Computed values

| compound | space group | system | method | remark | volume [Å³ per atom] | lab value |
|---|---|---|---|---|---|---|
| rock salt nickel oxide | - | - | GGA-PBE | not the ground state | 9.4 | volume = 9.12 Å³/atom (diffraction) |
| orthorhombic ordered Sn₀.₅Ge₀.₅N | Ima2 | under biaxial strain of +0.5% in the (001) plane | GGA-PBEsol | - | 13.9 | - |